Q: What does rev-vdW-DF2 give for PtMoSe<sub>2</sub>Te<sub>2</sub> (P-6m2, no. 187)?
A: The atomic volume is 22.9 Å³/atom.

Task: estimate the MACE-MPA-0 (machine-learned potential) result for tetragonal BaNi<sub>2</sub>As<sub>2</sub> (uniaxial strain ∥ [110]: +1.2%).
Answer: atomic volume 20.2 Å³/atom

Q: What does PET-MAD-S 1.6 (machine-learned potential) give for ordered NaMg<sub>0.5</sub>Zn<sub>0.5</sub>As (P-4m2, no. 115) ((001) in-plane biaxial strain of -1%)?
A: The atomic volume is 20.9 Å³/atom.

Q: What does PET-OMAD-S (machine-learned potential) give for WSi<sub>3</sub>O<sub>8</sub> (C2, no. 5) (uniaxial strain ∥ [001]: -1%)?
A: The atomic volume is 16.2 Å³/atom.

Q: What does GGA-PBEsol give for ordered SrHf<sub>0.5</sub>Zr<sub>0.5</sub>O<sub>3</sub> (I4/m, no. 87) ((001) in-plane biaxial strain of +0.8%)?
A: The atomic volume is 13.8 Å³/atom.

Q: What does PBE+D3(BJ) give for trigonal elemental selenium ((0001) in-plane biaxial strain of -0.5%)?
A: The atomic volume is 24.3 Å³/atom.
When unstrained Se (P3221) is measured, the volume is 27.10 Å³/atom (diffraction).

Task: estimate the GGA-PBEsol result for ordered Nb<sub>0.5</sub>Ta<sub>0.5</sub>Si (Immm, no. 71).
Answer: atomic volume 15.4 Å³/atom

Q: What does PET-OMat-S (machine-learned potential) give for PbGe (F-43m, no. 216)?
A: The atomic volume is 33.5 Å³/atom.

Q: What does MACE-MPA-0 (machine-learned potential) give for MgTaReZn (F-43m, no. 216)?
A: The atomic volume is 15.8 Å³/atom.

Task: estimate the MACE-MPA-0 (machine-learned potential) result for ordered Mg<sub>0.5</sub>Zn<sub>0.5</sub>GeO<sub>2</sub> (Cm, no. 8).
Answer: atomic volume 13.5 Å³/atom

Q: What does GGA-PBEsol give for ordered Hf<sub>0.5</sub>Ti<sub>0.5</sub>WMo (Imm2, no. 44) ((001) in-plane biaxial strain of -1%)?
A: The atomic volume is 17.0 Å³/atom.

Q: What does GGA-PBE give for 4H-SiC (P63mc) (at 6 GPa)?
A: The atomic volume is 10.2 Å³/atom.
When SiC (R3m) at ambient pressure is measured, the volume is 10.35 Å³/atom (diffraction).